DFT results

| Formula | Symmetry | Case | Functional | V/N [Å³/atom] | experiment |
|---|---|---|---|---|---|
| ordered Ba0.5Sr0.5NbO3 | Fm-3m | - | DFT-r2SCAN | 13.5 | - |
| lead cadmium selenide PbCdSe2 | P-4m2 | - | DFT-HSE06 | 34.1 | - |
| InAl3As2Sb2 | R3m | - | DFT-r2SCAN | 27.5 | - |
| KCaBr3 (potassium calcium bromide) | Cmcm | - | PET-OMat-S+D3(BJ) (machine-learned potential) | 31.6 | - |
| β-tellurium trioxide | - | +0.8% biaxial strain in the (10-10) plane | DFT-r2SCAN | 11.7 | unstrained TeO3 (R-3c): volume 11.27 Å³/atom (diffraction) |
| YCu4Zn2 | I4/mmm | - | PET-OMat-S (machine-learned potential) | 14.8 | - |
| barium cobalt platinum phosphide BaCoPtP2 | I-4m2 | - | DFT (LDA) | 18.3 | - |
| titanium iron cobalt silicide TiFeCoSi | F-43m | -0.75% biaxial strain in the (001) plane | DFT-r2SCAN | 11.4 | - |